First-principles data

VMoN2 [P-3m1] | MACE-MPA-0 (machine-learned potential) | volume 9.5 A^3/atom
andalusite (Al2SiO5), uniaxial ε_[001] = +4.5%, ε⊥ = 0 | DFT (PBEsol) | mean nearest-neighbour distance 1.724 Å | shortest O nearest-neighbour distance 1.639 Å | largest O–ligand distance in the first coordination shell 1.868 Å
beta-Si3N4 [P63/m], at 6 GPa | DFT (PBEsol) | computed direct band gap 4.459 eV [expt.: Si3N4 (cubic spinel, Fd-3m) at ambient pressure: band gap = 4.8 eV (powder, soft X-ray absorption and emission spectroscopy)]
CdHgBiCl [P3m1], under 0.5 GPa | DFT (PBE) | computed electronic band gap 0.00 eV
Cs2PbO3 [Cmcm], (001) plane strained biaxially by +3% | DFT (PBE) (remark: doubtful) | hole conductivity effective mass (directional harmonic mean) 2.366 mₑ
HfZrN2F2 [P-4m2] | DFT (PBE) | ΔHf -2.28 eV/atom
CrRe11B4 [Amm2] | DFT (PBE) | ΔHf -0.20 eV/atom
GeSn5N8 [I-4] | DFT (PBE) | ΔHf 0.34 eV/atom
KNaFeF4 [I4mm], -1% [001] uniaxial strain | DFT (PBEsol) | average transverse strain 0.297 %
Cu2CdSn [P-6m2], +2.4% biaxial strain in the (11-20) plane, other dimensions held | PW91 | density of states within about 0.2 eV of the Fermi energy 0.478 states/eV per atom | average electron speed at the Fermi level 9.379 10⁵ m/s
IrPtSi2 [P2_1/m], (010) plane strained biaxially by -1% | revPBE | computed electronic band gap 0.00 eV
TiTa [Cmmm] | DFT (PBE) (remark: doubtful: it includes the strain energy of another functional's geometry) | energy relative to the P3m1 phase -85.36 meV atom⁻¹
nickel phosphorus triselenide [R3], (0001) plane strained biaxially by -1.5% | TASK | computed electronic band gap 1.29 eV [expt.: unstrained NiPSe3 (C2/m): optical gap = 1.2 eV]
Mo4S3Se4Te [P3m1] | r2SCAN+D3(BJ) | theoretical density 6.390 g/cc | mean nearest-neighbour distance 2.494 Å | cell parameter a 3.277 Å | c lattice constant 25.81 Å | Mo-site bond length averaged over the 6 nearest neighbours 2.506 Å
zirconium titanate [P-4m2] | DFT (PBE) (remark: doubtful: it includes the strain energy of another functional's geometry) | ΔHf -3.09 eV/atom [expt.: ZrTiO4 (Pbcn): formation enthalpy = -2024.1 kJ/mol (298 K)]
C15 TiCo2 | LDA (VWN) | computed electronic band gap 0.00 eV
HgBeS2 [P6_3mc] | DFT (PBEsol) | ΔHf -0.49 eV/atom
ZrNb3C4 [R-3m], (0001) plane strained biaxially by +3% | DFT (PBE) | density of states within about 0.2 eV of the Fermi energy 0.361 states/eV per atom | E(ε) − E(0) 34.38 meV atom⁻¹ | mean in-plane normal stress in the tension-positive convention 15.22 GPa
HfZr3Si4 [Pmm2], keeping the HfTi3Si4 lattice | DFT-LDA | density of states within about 0.2 eV of the Fermi energy 0.397 states/eV per atom
NaDyPd6O8 [Pm-3] | DFT (PBEsol) | magnetic moment per atom 0.31 Bohr magnetons per atom
Sn2SiGeO8 [Pmmm] | HSEsol | computed direct band gap 2.797 eV
MoSTe [P3m1], (0001) plane strained biaxially by +0.5% | DFT-LDA | density of states within about 0.4 eV of the Fermi energy 0.114 states/eV per atom
Fe3Co2Pd [Cmmm] | rSCAN (remark: doubtful: it includes the strain energy of another functional's geometry) | ΔHf -0.09 eV/atom
InGaAl2P4 [P3m1], P3m1 order with 10% unlike pairs | GFN1-xTB (tight binding) | volume 22.8 A^3/atom